1. monoclinic scandium niobate in P2<sub>1</sub>: DFT-HSE06 theoretical E<sub>g</sub> (direct) 4.204 eV; vs experiment: ScNbO4 (monoclinic wolframite-type, P2/c): band gap 4.8 eV (powder, UV-vis diffuse reflectance)